Crystal & Symmetry & System & Theory & Remark & Result & experimental value \\
\hline
RuNi$_3$Ge$_2$ & P4mm & - & r2SCAN meta-GGA & - & electronic density of states near the Fermi level (within about 0.2 eV) 0.796 states/eV per atom; unscreened plasma energy averaged over polarisation directions 2.744 eV; Drude ħω_p (ab-plane component) 2.754 eV; ħω_p,c 2.723 eV; directionally averaged resistivity–mean free path product 16.34 10⁻¹⁶ Ω m²; bulk resistivity × MFP, basal plane 15.51 10⁻¹⁶ Ω m² & - \\
BaAg$_3$Ge & I4mm & - & WC & without LO-TO splitting & highest phonon wavenumber at q = 0 (without LO–TO splitting) 205 cm-1 & - \\
MnPt$_5$ & Cmmm & (010) biaxial strain, ε = +1% & HISS & - & electronic density of states near the Fermi level (within about 0.2 eV) 0.328 states/eV per atom; spin polarization around the Fermi energy -9.67 %; maximum local spin moment 4.419 μB & - \\
zincblende BeS & - & (001) biaxial strain, ε = +1.5% & rSCAN & - & calculated VBM–CBM gap 3.4 eV & unstrained BeS (F-43m): band gap = 5.5 eV \\
NbPt$_3$ & P6$_3$/mmc & constrained to the NbIr$_3$ lattice & DFT-LDA & - & electronic density of states near the Fermi level (within about 0.2 eV) 0.652 states/eV per atom & - \\
Zr$_6$Ta$_3$Ir$_2$Rh & Cmmm & - & HSE06 hybrid DFT & - & electronic density of states near the Fermi level (within about 0.4 eV) 0.642 states/eV per atom & - \\
Si$_7$C & Amm2 & - & Tersoff (force field) & without LO-TO splitting & highest phonon wavenumber at q = 0 (without LO–TO splitting) 791 cm-1 & - \\
Ti$_2$CCl$_2$ MXene & - & - & rVV10 & - & mass per unit volume 3.765 g/cm³; ⟨d$_{NN}$⟩ 2.312 Å; a-axis lattice constant 3.247 Å; unit-cell edge length c 8.630 Å; mean Ti-site bond distance (CN = 6) 2.348 Å & a = 3.228, c = 8.697 Å (powder XRD) \\
ordered NiSn$_{1.25}$Ge$_{0.75}$ & P-43m & +2.4% uniaxial strain parallel to [001] & r2SCAN meta-GGA & - & energy relative to the unstrained structure 3.934 meV/atom; applied uniaxial stress (σ > 0 for tension) 2.942 GPa & - \\
V$_4$C$_3$O & Cmmm & - & r2SCAN meta-GGA & - & bulk resistivity at room temperature 35 μΩ-cm & - \\
YAlO3 & P21/m & - & DFT-LDA & without LO-TO splitting & highest phonon wavenumber at q = 0 (without LO–TO splitting) 792 cm-1 & - \\
CdSb$_2$ & I4$_1$22 & (110) biaxial strain, ε = -1.5% & MACE-MPA-0 (machine-learned potential) & without LO-TO splitting & highest phonon wavenumber at q = 0 (without LO–TO splitting) 153 cm-1 & - \\
TbSCl & P4/nmm & - & SevenNet-0 (machine-learned potential) & - & Voigt–Reuss–Hill shear modulus 30.62 GPa; Hill-averaged Young's modulus 81.27 GPa; C$_{11}$ 104.2 GPa; C$_{12}$ 53.73 GPa; C$_{13}$ 60.23 GPa; C$_{33}$ 168.1 GPa & - \\
MnPd$_7$ & Fm-3m & - & HSE06 hybrid DFT & not the ground state & average volume per atom 15 Å^3/atom & - \\
ordered Sn$_{0.375}$Si$_{0.125}$Ge$_{0.5}$ & P-43m & - & DFT-LDA & - & average volume per atom 26 Å^3/atom & - \\
NbCo$_2$Zn & Fm-3m & +2.4% biaxial strain in (001), no Poisson relaxation & PBEsol+DMFT & - & maximum long-time d-shell magnetic moment in the paramagnetic phase 0.431 μB; largest instantaneous d-shell moment m$_{inst}$ 1.741 μB; quasiparticle mass enhancement 1.789 & - \\
TaSiBi & P4/nmm & - & DFT (PBEsol) & - & mass per unit volume 12.07 g/cm³; ⟨d$_{NN}$⟩ 2.729 Å; a-axis lattice constant 3.713 Å; unit-cell edge length c 8.338 Å; mean Bi-site bond distance (CN = 9) 3.139 Å & - \\
AgZn$_5$ & P-62m & - & DFT-LDA & - & average volume per atom 14 Å^3/atom & - \\
Cu$_4$Sn & I4/m & - & DFT (PBEsol) & - & average volume per atom 13 Å^3/atom & - \\
Bi$_2$OS$_2$ & Ibam & +4.5% [100]/[001] shear strain & DFT (PBEsol) & without LO-TO splitting & highest phonon wavenumber at q = 0 (without LO–TO splitting) 440 cm-1 & - \\
LiAg3 & Pm-3m & on the lattice of PtAg3 & HSE06 hybrid DFT & without LO-TO splitting & highest phonon wavenumber at q = 0 (without LO–TO splitting) 290 cm-1 & - \\
Hf$_2$GaP & Cmcm & - & PET-OMat-S (machine-learned potential) & - & min. optical phonon freq. at Γ (imag. as negative) 58.74 cm-1 & - \\
MgZn$_4$Se$_3$Te$_2$ & R3m & - & r2SCAN meta-GGA & - & average volume per atom 26 Å^3/atom & - \\
BaSrMgAs2 & Cm & - & r2SCAN meta-GGA & - & static ε$_r$ 15 & - \\
Cu$_2$CdGeSe$_3$Te & Cm & under uniaxial strain of +1% in the [010] direction, other dimensions fixed & DFT (PBEsol) & - & energy relative to the unstrained structure 0.730 meV/atom; applied uniaxial stress (σ > 0 for tension) 0.963 GPa & - \\
NbIr & P4/mmm & -1% uniaxial strain along [100] & PBEsol+DMFT & - & maximum long-time d-shell magnetic moment in the paramagnetic phase 0.072 μB; largest instantaneous d-shell moment m$_{inst}$ 1.713 μB; quasiparticle mass enhancement 1.072 & - \\
ZrAl$_2$ & P6/mmm & -3% uniaxial strain parallel to [1-100] & r2SCAN meta-GGA & - & a-axis lattice constant 4.316 Å; unit-cell edge length c 3.228 Å; mass per unit volume 4.546 g/cm³; ⟨d$_{NN}$⟩ 2.640 Å; shortest Zr nearest-neighbour distance 2.940 Å; longest Zr–neighbour distance in the first coordination sphere 3.228 Å & unstrained ZrAl2 (P63/mmc): density = 4.561 g/cm³ (X-ray density) \\
YZrNi4Al2 & P-6m2 & - & PBEsol+DMFT & - & calculated VBM–CBM gap 0.0 eV & - \\
Ga$_2$CS & P-4m2 & - & HSE06 hybrid DFT & - & calculated VBM–CBM gap 1.1 eV & - \\
Hf$_2$WIn & P4/mmm & - & r2SCAN meta-GGA & without LO-TO splitting & highest phonon wavenumber at q = 0 (without LO–TO splitting) 173 cm-1 & - \\
GeSiO4 & Cmmm & -2% biaxial strain in the (001) plane & PET-MAD-S 1.6 (machine-learned potential) & - & lattice thermal conductivity (κ$_{xx}$ + κ$_{yy}$ + κ$_{zz}$)/3 at 300 K 59.14 W/(m K); isotropic average of the lattice thermal conductivity tensor at 300 K in the absence of isotopic disorder 62.77 W/(m K) & - \\
ScMoN$_3$ & Ama2 & - & HSE06 hybrid DFT & - & average volume per atom 13 Å^3/atom & - \\